Computed values

Formula, Symmetry, Case, Functional, Result, lab value
rhombohedral TlHF2, "R-3m, #166", -1% uniaxial strain along [0001], r2SCAN meta-GGA, a-axis length 4.300 Å; c-axis length 14.54 Å; density 5.209 g/cm^3; average nearest-neighbor distance 1.552 Å; distance from thallium to the closest atom in its first coordination shell 2.796 Å; longest Tl–X distance (X = first-shell neighbor) 2.796 Å, -
Ca3InO, Pm-3m, -, r2SCAN meta-GGA, a-axis length 4.871 Å; density 3.607 g/cm^3; average nearest-neighbor distance 2.637 Å, -
hexagonal Cu-Ti-Sn compound CuTiSn, "P6_3mc, #186", -, r2SCAN meta-GGA, a-axis length 4.369 Å; c-axis length 6.090 Å; density 7.590 g/cm^3; average nearest-neighbor distance 2.631 Å, "a = 4.397, c = 6.017 Å (powder)"
rhombohedral ordered Sc0.5Al0.5N, "R3m, #160", +2% biaxial strain in the (0001) plane, r2SCAN meta-GGA, a-axis length 3.324 Å; c-axis length 16.07 Å; density 3.238 g/cm^3; average nearest-neighbor distance 1.960 Å; distance from nitrogen to the closest atom in its first coordination shell 1.887 Å; longest N–X distance (X = first-shell neighbor) 2.139 Å, -
hexagonal MgZnSSe, "P6_3mc, #186", at 1 GPa, r2SCAN meta-GGA, a-axis length 3.995 Å; c-axis length 12.95 Å; density 3.726 g/cm^3; average nearest-neighbor distance 2.383 Å; distance from sulfur to the closest atom in its first coordination shell 2.328 Å; longest S–X distance (X = first-shell neighbor) 2.423 Å, -
monoclinic zirconium cobalt silicide (Zr2CoSi2), "C2/m, #12", -1% uniaxial strain along [100], r2SCAN meta-GGA, a-axis length 9.819 Å; b-axis length 3.887 Å; c-axis length 9.430 Å; density 6.246 g/cm^3; average nearest-neighbor distance 2.464 Å; distance from silicon to the closest atom in its first coordination shell 2.255 Å, -
monoclinic Au-Cu-Ag compound Au3CuAg2, "C2/m, #12", -, r2SCAN meta-GGA, a-axis length 9.108 Å; b-axis length 3.963 Å; c-axis length 5.768 Å; density 14.62 g/cm^3; average nearest-neighbor distance 2.815 Å; angle β between the conventional lattice vectors a and c 108.2 degrees, -
rhombohedral yttrium scandium indium nitride (YScIn2N4), "R-3m, #166", -, GGA-PBEsol, a-axis length 3.327 Å; c-axis length 31.51 Å; density 6.919 g/cm^3; average nearest-neighbor distance 2.315 Å; distance from nitrogen to the closest atom in its first coordination shell 2.269 Å; longest N–X distance (X = first-shell neighbor) 2.355 Å, -